Calculated properties

## A15 Mo3Si (Pm-3n)
LAK results
calculated E_gap: 0.0 eV
experiment: band gap = 0 eV (a metal, no gap)

## In6AlSb3As4 (R3m)
mBEEF results
calculated E_gap: 0.0 eV

## 4H-Ge, +4.5% shear strain between [11-20] and [1-100]
r2SCANh results
calculated E_gap: 0.5 eV

## TaSe2 (P-6m2)
HSE06+D3(BJ) results
calculated E_gap: 0.0 eV
experiment: TaSe2 (2H, P63/mmc): band gap = 0 eV (a metal, no gap)

## AgCuCl6 (R-3), at 4.5 GPa
PBEsol+U results
calculated E_gap: 0.0 eV

## Ti2PtCuAl2 (P-6m2), -2.4% uniaxial strain along [1-100]
OFR2 results
calculated E_gap: 0.0 eV

## Zn2HfSiO6 (R3)
HSE results
calculated E_gap: 5.3 eV

## BeZn2Se2Te (P3m1), +0.75% biaxial strain in the (10-10) plane
DD-r2SCANH results
calculated E_gap: 1.8 eV

## ordered Rb0.5K0.5CO (Cmcm), -3% uniaxial strain along [010]
DD-r2SCANH results
calculated E_gap: 5.2 eV

## Sr3Sb2O8 (R-3m), -2% biaxial strain in the (0001) plane
GW (G₀W₀@r2SCAN) results
calculated E_gap: 5.1 eV

## Bi2CuAgO4 (P-6m2), on the lattice of Y2CuAgO4
GW (G₀W₀@PBE) results
calculated E_gap: 0.8 eV

## C15 ZrFe2 (Fd-3m)
DFT-LDA results
calculated E_gap: 0.0 eV

## Hf2VRu (P4/mmm), on the lattice of Hf2TaRu
r2SCAN+SOC results
calculated E_gap: 0.0 eV

## GaB5N3P3 (Cm)
GGA-PBEsol results
calculated E_gap: 0.0 eV

## ordered In0.375Ga0.625Se0.625S0.375 (P3m1), -1.5% biaxial strain in the (0001) plane
HSE06+D3(BJ) results
calculated E_gap: 2.0 eV

## BaPd5 (F-43m)
r²SCAN results
calculated E_gap: 0.0 eV

## UPd2Sn3 (P6/mmm)
HISS results
remark: not the ground state
calculated E_gap: 0.0 eV

## WRu2Pt (Amm2)
HSE results
calculated E_gap: 0.0 eV

## Cs2PtF6 (Fm-3m)
HSE results
calculated E_gap: 4.9 eV

## Ca2MgSi2Se7 (P-421m)
HSE results
calculated E_gap: 3.2 eV

## LaHfBiO6 (P312)
HSE12s results
calculated E_gap: 3.6 eV

## LuCl3 (P63/m)
PBEsol+U results
calculated E_gap: 3.8 eV

## ordered BaMg0.75Zn0.25 (P4/mmm), +2.4% biaxial strain in the (001) plane, other dimensions held
HSE results
calculated E_gap: 0.0 eV

## Mg4Sc5Ni (P4/mmm), +2% uniaxial strain along [001], other dimensions held
HSE results
calculated E_gap: 0.0 eV

## RbK3I4 (Cmmm), on the lattice of RbTl3I4
evGW@r2SCAN results
calculated E_gap: 7.0 eV

## GaGeSb (P-3m1)
LAK results
calculated E_gap: 0.0 eV

## α-Mg2C3, +2% biaxial strain in the (001) plane
rSCAN results
calculated E_gap: 1.8 eV

## Cr2Pt9Cu (I4/mmm), I4/mmm order with 56% unlike pairs
PBEsol+DMFT results
calculated E_gap: 0.0 eV

## Cs2SnCl2At2 (I4/mmm)
r²SCAN results
calculated E_gap: 1.7 eV

## V2CS (P63/mmc)
PBEsol+DMFT results
calculated E_gap: 0.0 eV

## Ba4Zn2PNAs2 (Pm)
HSE results
calculated E_gap: 1.2 eV

## Cu9Zn2Ge (P4/mmm)
HISS results
calculated E_gap: 0.0 eV